{"compound": "C", "space_group": "Fd-3m", "system": "-2% biaxial strain in the (001) plane", "method": "AIREBO (force field)", "V/N [Å³ per atom]": 5.4, "measured": "unstrained C (Fd-3m): volume 5.67 Å³/atom (303 K, diffraction)"}
{"compound": "cubic cesium cadmium chloride", "space_group": "#221", "method": "SevenNet-l3i5+D3(BJ) (machine-learned potential)", "V/N [Å³ per atom]": 29.3, "measured": "volume 28.12 Å³/atom (diffraction)"}
{"compound": "Sr3LaTaAl3O12", "space_group": "Amm2", "system": "-1.6% uniaxial strain along [100]", "method": "MACE-MPA-0 (machine-learned potential)", "V/N [Å³ per atom]": 11.7}
{"compound": "BiSbSeTe2", "space_group": "#1", "method": "SevenNet-l3i5+D3(BJ) (machine-learned potential)", "V/N [Å³ per atom]": 30.8}
{"compound": "Li2I3", "space_group": "#167", "method": "PBEsol", "V/N [Å³ per atom]": 28.5}
{"compound": "HgBe4SSe4", "space_group": "Imm2", "method": "PBEsol", "V/N [Å³ per atom]": 18.3}
{"compound": "CuGaOSe", "space_group": "R3m", "method": "MACE-MPA-0 (machine-learned potential)", "V/N [Å³ per atom]": 17.1}
{"compound": "La7Pd3", "space_group": "#186", "method": "MACE-MPA-0 (machine-learned potential)", "V/N [Å³ per atom]": 31.1}
{"compound": "ordered AlSe0.5S0.5", "space_group": "#160", "system": "external pressure of 4.5 GPa", "method": "r²SCAN+rVV10", "V/N [Å³ per atom]": 21.1}
{"compound": "Ba2ZrTiO6", "space_group": "#225", "method": "AM05", "V/N [Å³ per atom]": 13.6}
{"compound": "beta-lithium aluminide", "space_group": "#227", "method": "PBEsol", "V/N [Å³ per atom]": 15.9}
{"compound": "Hf4AuAgAl6", "space_group": "#12", "method": "PBE", "V/N [Å³ per atom]": 17.6}
{"compound": "Ge2SiC", "space_group": "#156", "method": "LDA", "V/N [Å³ per atom]": 15.6}
{"compound": "delafossite CuRhO2", "space_group": "R-3m", "method": "PBEsol", "V/N [Å³ per atom]": 11.7, "measured": "volume 11.71 Å³/atom (diffraction)"}
{"compound": "CdBeSSe", "space_group": "#25", "method": "r2SCAN", "V/N [Å³ per atom]": 20.9}
{"compound": "cadmium titanate (CdTiO3)", "space_group": "#74", "method": "PBEsol", "V/N [Å³ per atom]": 11.0, "measured": "CdTiO3 (Pna21): volume 11.03 Å³/atom (diffraction)"}
{"compound": "Lu4CoSn8", "space_group": "#25", "method": "r2SCAN", "V/N [Å³ per atom]": 23.9}
{"compound": "Fe2O3", "space_group": "R-3c", "system": "+1% uniaxial strain along [11-20]", "method": "rigid-ion Morse (force field)", "V/N [Å³ per atom]": 9.5, "measured": "unstrained Fe2O3 (R-3c): volume 10.06 Å³/atom (diffraction)"}
{"compound": "TiNbAlC", "space_group": "#164", "system": "under uniaxial strain of +2.4% in the [0001] direction", "method": "r2SCAN", "V/N [Å³ per atom]": 14.4}
{"compound": "Rh3Co7", "space_group": "#156", "system": "biaxially strained by -2% in the (0001) plane", "method": "PBEsol", "V/N [Å³ per atom]": 11.2}
{"compound": "Cu4PAs", "space_group": "P4mm", "method": "PBEsol", "V/N [Å³ per atom]": 13.1}
{"compound": "A15 Ti3Au", "method": "vdW-DF-C09", "V/N [Å³ per atom]": 16.0, "measured": "volume 16.54 Å³/atom (diffraction)"}
{"compound": "MoSi2-type CuZr2", "method": "EAM (force field)", "remark": "doubtful: it relaxed to a cell whose proportions differ from the given one's by over 8%", "V/N [Å³ per atom]": 18.4, "measured": "volume 19.33 Å³/atom (diffraction)"}
{"compound": "MgLiSn", "space_group": "#216", "method": "PBEsol", "V/N [Å³ per atom]": 21.3}
{"compound": "SrPbZrTiO6", "space_group": "Pmm2", "method": "PET-MAD-S 1.6 (machine-learned potential)", "V/N [Å³ per atom]": 13.5}
{"compound": "W5MoN6", "space_group": "#25", "method": "PET-OMAD-S (machine-learned potential)", "V/N [Å³ per atom]": 10.1}
{"compound": "TaZn2", "space_group": "#194", "system": "biaxially strained by -1% in the (0001) plane", "method": "PBE", "V/N [Å³ per atom]": 14.8}
{"compound": "In2GaP2Bi", "space_group": "#156", "system": "biaxially strained by -1.5% in the (0001) plane", "method": "r2SCAN", "V/N [Å³ per atom]": 27.0}
{"compound": "LaInN2", "space_group": "P4/mmm", "method": "PBEsol+D3(BJ)", "V/N [Å³ per atom]": 15.3}
{"compound": "CaMoO2S", "space_group": "#123", "method": "PBEsol", "V/N [Å³ per atom]": 14.9}
{"compound": "InAlPSb", "space_group": "#25", "method": "PBEsol+D3(BJ)", "V/N [Å³ per atom]": 26.1}
{"compound": "hexagonal diamond silicon", "method": "Tersoff (force field)", "V/N [Å³ per atom]": 20.0, "measured": "Si (Fd-3m): volume 20.02 Å³/atom (298 K, diffraction)"}